DFT results

When HgNiF3 (space group Pm-3m) (non-spin-polarized) is calculated with DFT (PBEsol), the calculated electronic band gap is 0.00 eV.

When Ni3SO6 (space group R3) is calculated with DFT (PBEsol) (remark: not the ground state), the isotropic shear modulus μ (Hill approximation) is 73.82 GPa, the Hill-averaged Young's modulus is 193.5 GPa, the elastic modulus C11 is 330.9 GPa, the elastic modulus C12 is 151.4 GPa, the elastic modulus C13 is 93.16 GPa and the elastic modulus C33 is 236.7 GPa.

When V5B2Si (space group I4/mcm) (uniaxial [100] strain of +2.4%, laterally clamped) is calculated with WC, the density of states N(E) averaged over approximately EF ± 0.4 eV is 0.497 states/eV per atom.

We ran PET-OMat-S (machine-learned potential) on MoVH (space group Cm) and found that its average volume per atom is 10.6 Å3/atom.

When SnNbS4 (space group P2/m) is calculated with DFT (PBEsol), the density of states N(E) averaged over approximately EF ± 0.2 eV is 0.439 states/eV per atom.

When AlNiTi (space group Amm2) is calculated with DFT-LDA, the lattice parameter a is 7.808 Å, the cell length b is 4.927 Å, the lattice parameter c is 8.256 Å, the mass density is 5.585 g cm⁻³, the avg. NN distance rNN is 2.449 Å and the minimum first-shell distance around Ni is 2.334 Å.

When rhombohedral perovskite BiAlO3 is calculated with DFT (PBEsol), the mass density is 8.574 g cm⁻³, the avg. NN distance rNN is 1.974 Å, the lattice parameter a is 5.363 Å, the lattice parameter c is 13.25 Å and the average nearest-neighbor distance at the 6-coordinate Bi site is 2.407 Å. When BiAlO3 (R3c) is measured, the density is 8.201 g/cm³ (perovskite, from unit-cell volume) and a = 5.375, c = 13.391 Å (powder).

When V2Hf3Se10 (space group P-3m1) (-3% biaxial strain parallel to (0001)) is calculated with PBE+D3(BJ), the electron spin polarization in an energy window around EF is 41.10 % and the direction-averaged in-plane stress σip (positive for tension) is -3.863 GPa.

We ran DFT (PBEsol) on PdLi2H4 (space group I4/mmm) and found that its direction-averaged hole mass mh (harmonic mean) is 1.102 m₀.

When titanium monocarbide (space group P3m1) is calculated with DFT (PBE), the mass density is 4.376 g cm⁻³, the avg. NN distance rNN is 2.050 Å, the lattice parameter a is 3.186 Å, the lattice parameter c is 12.92 Å and the average nearest-neighbor distance at the 4-coordinate Ti site is 2.103 Å. Experiment gives TiC (Fm-3m) a density of 4.92 g/cm³ (298 K).

When NbTaP2 (space group Pmm2) is calculated with optB86b-vdW (remark: doubtful: it includes the strain energy of another functional's geometry), the formation enthalpy is -1.00 eV/atom.

When Al2CuRu (space group Amm2) (-1% biaxial strain parallel to (001)) is calculated with DFT (PBEsol), the average volume per atom is 13.0 Å3/atom.

When Ga2InP3 (space group P3m1) is calculated with DFT (PBEsol), the K0 is 77 GPa.

When SnTiSr2O6 (space group P4/mmm) is calculated with SCAN, the formation enthalpy is -3.01 eV/atom.

We ran PBE+U on VCrLiO5 (space group Pmn21) and found that its lattice parameter a is 3.439 Å, its cell length b is 4.847 Å and its lattice parameter c is 12.01 Å.

We ran DFT (PBE) on Zn4CdSe5 (space group I-4m2) (sheared by +1.5% between the [110] and [001] axes) and found that its calculated electronic band gap is 0.91 eV. In experiments on Cd0.2Zn0.8Se (alloy, zincblende, F-43m), the band gap is 2.37 eV (film, 300 K, spectroscopic ellipsometry).

We ran rev-vdW-DF2 on SbTaBi2I2 (space group P-6m2) (remark: doubtful: it includes the strain energy of another functional's geometry) and found that its formation enthalpy is 0.14 eV/atom.

We ran r2SCAN meta-GGA on MoWO6 (space group Amm2) and found that its formation enthalpy is -2.18 eV/atom.

When Ti2HfSr3O9 (space group P4/mmm) (-0.5% biaxial strain parallel to (100)) is calculated with r2SCAN meta-GGA, the E_strain is 0.912 meV per atom and the direction-averaged in-plane stress σip (positive for tension) is -2.078 GPa.

We ran MACE-MPA-0 (machine-learned potential) on CoZnO2 (space group Cm) and found that its K0 is 126 GPa.

We ran DFT (PBEsol) on CuMnSb (space group I-4m2) (+1% uniaxial strain along [110]) and found that its lattice parameter a is 4.253 Å, its lattice parameter c is 5.924 Å, its mass density is 7.446 g cm⁻³, its avg. NN distance rNN is 2.591 Å, its minimum first-shell distance around Cu is 2.591 Å and its maximum first-shell bond length around copper is 2.591 Å.

When Ta8C5 (space group R-3m) is calculated with PET-MAD-S 1.6 (machine-learned potential), the softest optical mode frequency at q = 0 (negative if unstable) is 125.6 cm⁻¹.

When ZrTiN2 (space group P-6m2) (+1.5% biaxial strain in the (0001) plane) is calculated with PET-MAD-S 1.6 (machine-learned potential), the average volume per atom is 11.1 Å3/atom.

When TiZrHf2O8 (space group Cm) (at 8 gigapascals) is calculated with HSE06 hybrid DFT, the calculated electronic band gap is 4.50 eV.